First-principles data

compound  symmetry  system  theory  volume [Å³/atom]  experiment
CdS₂Sn  P4mm  -  rev-vdW-DF2  24.4  -
In₂SSi  R3m  -  DFT-LDA  26.3  -
Ag₅Bi₂Cu  Pmm2  -  DFT (PBEsol)  19.2  -
GeMoSi₃W  Amm2  +2% strain applied along the [100] axis  MACE-MPA-0 (machine-learned potential)  14.1  -
HfN₂Ti  Pmmn  -3% biaxial strain parallel to (001)  DFT (r2SCAN)  10.2  -
beta1-AlCu₃  -  -  DFT (PBEsol)  12.1  -
rock-salt CSi  -  -  rev-vdW-DF2  8.3  CSi (R3m): volume 10.33 Å³/atom (diffraction)
N₂SrZn₂  P2/m  -0.8% strain applied along the [100] axis  DFT (PBEsol)  14.5  -